Simulation summary

1. Lu9W4Mn (P63/mmc): PBE volume 23.3 Å³ per atom
2. ordered Ge0.5Si0.5O2 (I-4), under biaxial strain of -0.75% in the (110) plane: HSE06@PBE theoretical band gap 6.35 eV
3. ordered Mg0.5Cd0.5S0.5Se0.5 (R3m): WC theoretical band gap 1.56 eV
4. ScB3N4 (P-43m): PBEsol volume 7.7 Å³ per atom
5. ordered Nb0.5Ta0.5Mo (Fm-3m), under biaxial strain of -1% in the (001) plane: SevenNet-0 (machine-learned potential) volume 16.9 Å³ per atom
6. IrCo3 (P-6m2): PBEsol lattice constant a 2.584 Å, lattice constant c 7.991 Å, density 13.26 g/cm³, mean distance to the nearest neighbour 2.460 Å
7. Pb2FeTaO6 (P4/mmm), under biaxial strain of -1% in the (100) plane: PBE theoretical band gap 0.00 eV
8. ordered Sn0.5Ge0.5S0.5Se0.5 (Pm), under biaxial strain of +1% in the (001) plane: PBEsol hole mass (harmonic mean over directions) 0.471 m_e
9. In2Ga3AlN6 (Cm): PBEsol theoretical smallest direct gap 0.919 eV
10. NbWCN (Pmma), -3% biaxial strain in the (001) plane: PET-OMAD-S (machine-learned potential) energy relative to the unstrained cell 36.19 meV/atom, mean in-plane stress, positive in tension -18.77 GPa
11. GaInBN3 (P3m1): PBE density 5.885 g/cm³, mean distance to the nearest neighbour 1.796 Å, lattice constant a 3.141 Å, lattice constant c 15.68 Å, mean distance from the In site to its 4 nearest neighbours 2.099 Å
12. PtNiSi4 (R-3m): PBEsol density of states within about 0.2 eV of the Fermi level 0.322 states/eV per atom
13. CuF2, freestanding sheet, under an in-plane biaxial strain of -1.2%: r2SCAN hole mass (harmonic mean over directions) 3.026 m_e, largest spin moment on one atom 0.756 μB, energy relative to the unstrained cell 2.422 meV/atom, mean in-plane stress, positive in tension -0.698 N/m
14. Pd3NiGeSi3 (Pm): PET-OMat-S (machine-learned potential) bulk modulus 139 GPa
15. Sc2GaN3 (P4/mmm): PET-MAD-S 1.6 (machine-learned potential) bulk modulus 204 GPa
16. cubic SrHfO3: r²SCAN+rVV10 (remark: doubtful: it includes the strain energy of another functional's geometry) energy relative to the Cmcm structure 29.47 meV/atom
17. TiTa (Cmmm), uniaxial strain ∥ [100]: -2.4%: r2SCAN density of states at the Fermi level 1.622 states/eV per atom, mean Fermi velocity 3.767 10⁵ m/s, energy relative to the unstrained cell 2.472 meV/atom, uniaxial stress, positive in tension -1.786 GPa
18. WVS4 (P-6m2): PBE+D3(BJ) net magnetic moment 0.13 μB per atom
19. ordered Sn0.5Si0.5O2 (P-3m1): rigid-ion Morse (force field) (remark: without LO-TO splitting) highest zone-center phonon frequency 1100 cm⁻¹
20. β-Y2Si2O7, under biaxial strain of +3% in the (001) plane: PBE mean electron effective mass 0.55 electron masses
21. ordered KSn0.5Ge0.5Cl3 (Pm), under biaxial strain of +0.75% in the (100) plane: LDA (remark: doubtful) hole mass (harmonic mean over directions) 1.003 m_e
22. ordered Zr0.75Hf0.25O2 (Pmmm): r2SCAN mean electron effective mass 0.89 electron masses
23. SrCrSi2O7 (Cmcm): PBE+U net magnetic moment 0.00 μB per atom
24. NaSbN2 (R-3m): PBEsol (remark: without LO-TO splitting) highest zone-center phonon frequency 572 cm⁻¹
25. ordered Si0.5Ge0.5 (P3m1), at 4 GPa: MACE-MPA-0 (machine-learned potential) lowest optical phonon at the zone centre (negative if imaginary) 60.74 cm⁻¹
26. HgMg7S6Te2 (P3m1): SevenNet-0 (machine-learned potential) volume 26.2 Å³ per atom
27. Li2HfMoO6 (R-3): SevenNet-l3i5 (machine-learned potential) elastic constant C44 86.48 GPa, Poisson's ratio (Hill average) 0.271, longitudinal speed of sound in a polycrystal 6.378 km/s, transverse speed of sound in a polycrystal 3.578 km/s, elastic Debye temperature 531.8 K
28. Sc5GaN6 (P4/mmm): PBEsol (remark: without LO-TO splitting) highest zone-center phonon frequency 683 cm⁻¹
29. WNiSi (Amm2), +4.5% shear strain between [010] and [100]: PBE mean distance to the nearest neighbour 2.409 Å, shortest distance from W to its first shell of neighbours 2.630 Å, longest distance from W to its first shell of neighbours 3.006 Å
30. ordered Hg0.5Zn0.5Te (R3m): LDA lattice constant a 4.403 Å, lattice constant c 21.64 Å, density 7.146 g/cm³, mean distance to the nearest neighbour 2.654 Å
31. CdPbSe2 (P4mm), at 1 GPa: rev-vdW-DF2 theoretical band gap 0.00 eV
32. trigonal Se, under biaxial strain of -3.6% in the (0001) plane: optB88-vdW volume 25.6 Å³ per atom [expt.: unstrained Se (P3121): volume 27.26 Å³/atom (diffraction)]